First-principles data

| formula | symmetry | measured | functional | E_form [eV atom⁻¹] |
|---|---|---|---|---|
| LuBiMg2O6 | R3 | - | r²SCAN | -2.49 |
| LiScZr15O31 | P1 | - | r²SCAN | -3.62 |
| NaFe6Co8Sb2 | P4/mmm | - | r²SCAN | -0.14 |
| Y3SiTe2 | I4/mmm | - | r2SCAN+rVV10 | -1.40 |
| NbPtAl | F-43m | - | r²SCAN | -0.80 |
| TaWN2 | C2/m | - | r²SCAN | -0.86 |
| VO2F·H2O | P1 | - | r2SCAN+rVV10 | -1.99 |
| CaPdC3 | P6/mmm | - | r²SCAN | -0.26 |
| AlTcN2 | P-4m2 | - | r²SCAN | -0.54 |
| KNbO3 | R-3 | KNbO3 (orthorhombic perovskite, Amm2): formation enthalpy -1336 kJ/mol (powder, 298 K, oxide melt solution calorimetry with thermochemical cycle) | r²SCAN | -2.75 |
| CuMnVO4 | Cmcm | - | r2SCAN+U | -1.93 |
| CuCoTe2 | P3m1 | - | r2SCAN+rVV10 | 0.06 |
| MgPdBi | P6_3/mmc | - | r2SCAN+rVV10 | -0.27 |
| NaInTe2 | I-42d | - | HSE06+D3 | -0.64 |
| Zn2SnSiAs4 | I-42m | - | HSE06+D3 | -0.21 |
| HgCd2O3 | R-3m | - | r²SCAN | -0.98 |
| BaTe | P63/mmc | BaTe (Fm-3m): formation enthalpy -269.6 kJ/mol | r2SCAN+rVV10 | -2.07 |
| Co3BeAl2 | P4/mmm | - | r²SCAN | -0.41 |
| ZnZrSn5O13 | C2/m | - | HSE06 | -1.94 |
| ordered NaBa1.5Sr1.5CaB3N6 | P-1 | - | HSE06 | -1.06 |
| NiZn3 | Pm-3m | - | r²SCAN | -0.16 |
| LiPt4CuZnAl | P4/mmm | - | PBEsol | -0.63 |
| Na4MgAl2SnO8 | C2 | - | r²SCAN | -2.46 |
| Ba2PdGeSi2 | Pmm2 | - | r2SCAN+rVV10 | -0.67 |
| CsSbH2 | Amm2 | - | r2SCAN+rVV10 | -0.21 |
| Mg14Rh6IrCu21 | P1 | - | r²SCAN | -0.21 |
| Ni4IrPd3 | P4/mmm | - | r²SCAN | 0.06 |
| BeAl2SiC3 | R3m | - | r²SCAN | -0.15 |
| Eu2Co17 | R-3m | - | r²SCAN | 0.02 |
| In14AlSb3As12 | I-4 | - | HSE06 | -0.33 |
| TiBi2 | Fddd | - | r²SCAN | -0.16 |
| Ta14HgGa3SnC10 | P3m1 | - | r²SCAN | -0.59 |